1. Hf2PdH2 (I4/mmm), +1.5% biaxial strain in the (001) plane: GGA-PBE average volume per atom 13 A^3/atom
2. ordered PbHf0.5Ti0.5O3 (P4/mmm), external pressure of 9 GPa: SevenNet-0 (machine-learned potential) average volume per atom 13 A^3/atom
3. ordered AgAl0.5In0.5Te2 (I-4): PET-OMat-S (machine-learned potential) average volume per atom 33 A^3/atom
4. ordered Sn0.125Ge0.75Si0.125 (Pm): MACE-MPA-0 (machine-learned potential) average volume per atom 24 A^3/atom
5. Al4P2AsSb (P-42m), -3.6% uniaxial strain along [110]: GGA-PBE average volume per atom 23 A^3/atom
6. SnVS4 (Cmmm): MACE-MPA-0 (machine-learned potential) average volume per atom 21 A^3/atom
7. AlInGa4P4As2 (Cm), +2% biaxial strain in the (100) plane: GFN1-xTB (tight binding) average volume per atom 24 A^3/atom
8. CuCoPtNi (Pmmm): GGA-PBEsol average volume per atom 12 A^3/atom
9. CuLi3O3 (P42/mnm), (001)-plane biaxial strain: +3%: GGA-PBE average volume per atom 10 A^3/atom
10. BaH2 (Pnma): MACE-MPA-0 (machine-learned potential) average volume per atom 18 A^3/atom; vs observed: volume = 18.54 Å³/atom (diffraction)
11. TlCu2LaBa2O7 (Pmm2): MACE-MPA-0 (machine-learned potential) average volume per atom 15 A^3/atom
12. ordered Ba0.5Ca0.5TiO3 (P4mm), uniaxial strain ε = -1% along [110]: MACE-MPA-0 (machine-learned potential) average volume per atom 13 A^3/atom